Computed values

crystal & space group & case & expt. & functional & result \\
\hline
trigonal zirconium titanium selenide (ZrTi3Se8) & #164 & - & - & rev-vdW-DF2 & formation energy per atom -1.20 eV/atom \\
tetragonal TiNb7 intermetallic & #139 & (100) surface plane, slab thickness = 11.5 Å & - & DFT-PBEsol & work function Φ 4.62 eV \\
Rb2AgAuH6 & I4/mmm & (100) surface, 8.7 Å film & - & DFT-HSE06 & surface energy γ 0.14 J m⁻² \\
rhombohedral scandium bismuth telluride (Sc2BiTe) & #166 & neutral v_Bi, 28-atom cell, chemical potentials of the pure elements & - & PET-OMAD-S (machine-learned potential) & E_f 2.96 eV \\
LuSeO3F & P21/m & (010) surface, 13.8 Å film & - & DFT-HSE06 & computed bandgap energy 5.42 eV \\
hexagonal scandium aluminum nitride (Sc2AlN) & #194 & - & - & DFT-r2SCAN & lattice parameter a 3.206 Å; c lattice constant 14.49 Å \\
rhombohedral Pd2CuSn4 intermetallic & #166 & (10-11) surface plane, slab thickness = 11.0 Å & - & DFT-r2SCAN & mean NN distance 2.656 Å; z_max − z_min of the slab's atomic positions 9.378 Å; smallest interatomic separation 2.606 Å \\
CaRuO3 & Cmcm & - & a = 3.115, b = 9.827, c = 7.296 Å (powder XRD, on the paper's own axes) & DFT-r2SCAN & density 5.645 g cm⁻³; mean NN distance 2.058 Å; lattice parameter a 3.153 Å; cell length b 9.701 Å; c lattice constant 7.277 Å; average bond length from Ru to its 6 closest atoms 1.999 Å \\
Ti3MoCu2 & P4/mmm & (110) surface, 4.4 Å film & - & DFT (LDA) & DOS near E_F (about ±0.2 eV) 1.097 states/eV per atom \\
Cr3CN & Cmcm & (110) surface, 10.5 Å film & - & DFT-HSE06 & DOS near E_F (about ±0.2 eV) 0.467 states/eV per atom \\
MgVN2 & R-3m & (11-20) surface, 5.8 Å film & - & SCAN+rVV10 & DOS near E_F (about ±0.2 eV) 0.208 states/eV per atom; degree of spin polarisation around E_F 97.47 %; largest local magnetic moment (spin contribution) 1.059 μ_B \\
tetragonal Pd3Sn intermetallic & #139 & (100) surface plane, slab thickness = 8.1 Å & - & DFT-r2SCAN & mean NN distance 2.739 Å; z_max − z_min of the slab's atomic positions 6.098 Å; smallest interatomic separation 2.717 Å \\